- tetragonal MgCrSi4O10 (P4/ncc, No. 130): HISS largest single-site spin moment (m_max) 3.329 Bohr magnetons
- trigonal VSn2PtSe8 (P3m1, No. 156), +1.6% uniaxial strain along [0001], other dimensions held: HSEsol largest single-site spin moment (m_max) 1.542 Bohr magnetons
- trigonal SrMnF6 (P312, No. 149), on the lattice of CaMnF6: DFT (PBEsol) largest single-site spin moment (m_max) 2.681 Bohr magnetons, magneto-crystalline anisotropy energy per atom (positive values indicate an easy axis) -0.003 meV/atom, magneto-crystalline anisotropy energy (MAE) per volume (positive values favour an easy axis) -0.038 MJ/m³
- Pb2MnWO6 (C2/m), spins parallel: DFT (r2SCAN) largest single-site spin moment (m_max) 4.468 Bohr magnetons
- tetragonal EuAgSeF (P4/nmm, No. 129): PBEsol+SOC largest single-site spin moment (m_max) 6.549 Bohr magnetons, magnitude of the largest atomic orbital magnetic moment 0.259 Bohr magnetons
- β-O, at 1.5 GPa: rev-vdW-DF2 largest single-site spin moment (m_max) 0.813 Bohr magnetons
- trigonal MgInVCl6 (P312, No. 149): HSE12s largest single-site spin moment (m_max) 2.430 Bohr magnetons
- rhombohedral Ca2OsBiO6 (R-3, No. 148), -1% biaxial strain in the (0001) plane: DFT (LDA) largest single-site spin moment (m_max) 1.700 Bohr magnetons
- orthorhombic Sr2CuCrO3S (Pmmn, No. 59), spins up-up-down-down: M08-HX largest single-site spin moment (m_max) 2.871 Bohr magnetons
- ScFeO3 (P4mm): rev-vdW-DF2 largest single-site spin moment (m_max) 3.658 Bohr magnetons, median optical transition energy E_med 4.269 eV; vs expt.: ScFeO3 (R3c): ordered moment 3.71 μB (for Fe, 5 K, neutron powder diffraction)
- cubic USb2 (Pa-3, No. 205): DFT (LDA) largest single-site spin moment (m_max) 1.966 Bohr magnetons; vs expt.: USb2 (P4/nmm): ordered moment 1.88 μB (for U)
- rhombohedral CdGd3O (R-3m, No. 166), -1% uniaxial strain along [0001]: DFT (PBEsol) largest single-site spin moment (m_max) 6.942 Bohr magnetons, E_strained − E_unstrained 0.769 meV/atom, uniaxial stress (+ tensile, − compressive) -1.134 GPa